Simulation summary

Q: What does r²SCAN+D4 give for Li4F3 (R-3m)?
A: The net magnetization is 0.00 Bohr magnetons per atom.

Task: estimate the r²SCAN result for Ta2GaH (P63/mmc) (no spin).
Answer: V/N 13.4 Å^3/atom

Task: estimate the DD-RSH-CAM result for LaSi₃N₅ (P2₁2₁2₁, #19).
Answer: bandgap calculated with the DD-RSH-CAM functional 5.40 eV
As measured, LaSi3N5 (P212121) has an optical gap of 4.5 eV (as the onset of absorption, at an unstated temperature, by diffuse reflectance).

Task: estimate the r²SCAN+rVV10 result for the (10-16) surface of Sc4SbS3 (P63/mmc).
Answer: work function 3.62 eV

Task: estimate the r²SCANh result for Ti₁₂Sn₃O₂₈(CO₄) (C2, #5).
Answer: V/N 10.3 Å^3/atom

Q: What does r²SCAN give for D03 NdMg₃ (remark: 4f moments left out)?
A: The net magnetization is 0.00 Bohr magnetons per atom.

Task: estimate the HSE result for Ba₃Al₃N₅ (P-1, #2).
Answer: calculated minimum direct band gap 2.93 eV and calculated E_gap with SO coupling 2.79 eV

Q: What does r²SCAN give for LaCeN2 (R-3m)?
A: The V/N is 17.3 Å^3/atom.

Q: What does r²SCAN give for Hf5MnRu4 (P4/mmm)?
A: The lowest E_f (antisite pair) is -0.14 eV.

Task: estimate the HSE result for Ba₄ZrN₄ (P-1, #2).
Answer: calculated band gap 1.81 eV

Q: What does r²SCAN give for Mn₃GaC (Pm-3m, #221)?
A: The shear modulus G is 70 GPa and the E-modulus is 174 GPa.

Task: estimate the r²SCAN result for Mg₄Ti₅MoO₁₆ (P1, #1).
Answer: mass density 3.98 g/cm^3, E_hull (compound itself excluded from the hull) 70 meV atom⁻¹ and E_coh 6.18 eV/atom